Computed values

hexagonal ordered Cd₀.₅Zn₀.₅Se (P6₃mc)
functional: r2SCAN
ΔEf: -0.8 eV atom⁻¹

tetragonal ordered InAs₀.₅P₀.₂₅Sb₀.₂₅ (I4̄)
functional: PBEsol+D3
atomic volume: 28 Å^3/atom

trigonal Ca₃Cu₂Zn₂P₄ (P3̄m1), -4.5% uniaxial strain parallel to [0001]
functional: r2SCAN+rVV10
calculated minimum direct energy gap: 0.419 eV

tetragonal Sr₂TiRuO₆ (I4/m), under an applied pressure of 10 GPa
functional: SevenNet-l3i5 (machine-learned potential)
atomic volume: 12 Å^3/atom

tetragonal CoNi₂Cu (P4/mmm)
functional: PBEsol
compression modulus: 215 GPa

tetragonal Ni₅GeAs (P4/mmm)
functional: optB86b-vdW
atomic volume: 12 Å^3/atom

cubic ordered Al₀.₂₅In₀.₇₅P (P4̄3m)
functional: MGGAC
calculated Eg: 2.4 eV
expt.: Al0.25In0.75P (alloy, P63mc): band gap = 2.05 eV (nanostructure, 300 K, cathodoluminescence)

orthorhombic Rh₅Ge₃ (Cmmm)
functional: rev-vdW-DF2
density of states N(E) averaged over approximately EF ± 0.2 eV: 0.416 states/eV per atom

orthorhombic TiFeO₃ (Amm2)
functional: CHGNet 0.3.0 (machine-learned potential)
lowest Γ-point phonon frequency excluding acoustic modes (imaginary reported as negative): -63.89 cm-1

orthorhombic HfTi₂SiO₈ (Imm2)
functional: r2SCAN
electron effective mass: 1.91 m_e

monoclinic AgGaSeTe (Cc)
functional: PBEsol
atomic volume: 27 Å^3/atom

tetragonal BaPdSiGe₂ (I4mm)
functional: PET-OMat-S (machine-learned potential)
ΔEf: -0.5 eV atom⁻¹

MgCd4SeS4 (I-4)
functional: r2SCAN+D4
remark: doubtful: it includes the strain energy of another functional's geometry
ΔEf: -1.0 eV atom⁻¹

trigonal MgSnS₂ (P3m1)
functional: SevenNet-l3i5 (machine-learned potential)
GH: 11.32 GPa
aggregate Young's modulus Y (VRH): 31.07 GPa
c11: 57.86 GPa
c12: 29.54 GPa
c13: 29.92 GPa
c33: 72.83 GPa

cubic LaNiBi (F4̄3m), shear strain of +1.2% between the [001] and [110] directions
functional: PET-OMat-S (machine-learned potential)
lowest Γ-point phonon frequency excluding acoustic modes (imaginary reported as negative): 111.9 cm-1

HfNbCAl (P63mc)
functional: LDA
density of states N(E) averaged over approximately EF ± 0.2 eV: 0.289 states/eV per atom

cubic ordered Mg₁.₂₅Cd₀.₇₅C (P4̄3m)
functional: PBEsol
ω_max(Γ) of the simulation cell: 464.5 cm-1

Ta2HfSiC4 (P3m1)
functional: PBEsol
atomic volume: 13 Å^3/atom

scheelite-type CaMoO₄ (I4₁/a), -1.5% uniaxial strain parallel to [110]
functional: PET-OMAD-S (machine-learned potential)
energy difference ΔE with respect to the unstrained lattice: 0.868 meV per atom
σ_uniaxial (tensile > 0): -1.471 GPa

rhombohedral PtNiSi₄ (R3̄m)
functional: LDA
density of states N(E) averaged over approximately EF ± 0.2 eV: 0.317 states/eV per atom

tetragonal Sc₃CdGa₂ (P4/mmm)
functional: PET-OMAD-S (machine-learned potential)
compression modulus: 77 GPa

V2SnWS8 (Pmm2)
functional: HSE06+D3(BJ)
net magnetic moment μ: 0.2 μB/atom

tetragonal TaZr₂ (I4/mmm)
functional: r2SCAN+SOC
atomic volume: 22 Å^3/atom

CuSeO3 (P-1), at 8 GPa
functional: r2SCAN+D4
remark: not the ground state
atomic volume: 11 Å^3/atom
expt.: CuSeO3 (P21/c) at ambient pressure: volume = 13.36 Å³/atom (diffraction)

rhombohedral In₃S (R3̄m)
functional: PBEsol
remark: doubtful
intraband plasma frequency ωp (E ∥ ab): 5.988 eV

trigonal CdHgMg₄S₆ (P3m1)
functional: HSE06
calculated minimum direct energy gap: 2.134 eV

tetragonal perovskite SrRuO₃ (I4/mcm), biaxial ε∥ = -1%, (110) plane
functional: WC
calculated Eg: 0.0 eV
expt.: unstrained SrRuO3 (phase not stated): band gap = 0 eV (metallic, no gap)

hexagonal VRh₃ (P6₃/mmc)
functional: optB88-vdW
atomic volume: 14 Å^3/atom
expt.: VRh3 (Pm-3m): volume = 13.66 Å³/atom (diffraction)

orthorhombic TiMo₅IrAg (Pmm2)
functional: PBEsol
compression modulus: 249 GPa

tetragonal Ti₂N₂S (I4/mmm)
functional: WC
atomic volume: 17 Å^3/atom

hexagonal TiTaAlC (P6₃mc)
functional: LDA
ΔEf: -0.7 eV atom⁻¹

tetragonal CsRbGeBr₄ (I4mm), biaxial ε∥ = +1%, (110) plane
functional: GW (G0W0 from r2SCAN)
calculated Eg: 2.3 eV